[HISS+SOC] Nb2WVC4 [No. 8]: cell volume per atom = 10.5 Å³/atom
[PET-OMat-S+D3(BJ) (machine-learned potential)] BaS3 (barium trisulfide) [No. 41]: cell volume per atom = 28.0 Å³/atom; vs experimental value: BaS3 (P21212): volume = 24.16 Å³/atom (diffraction)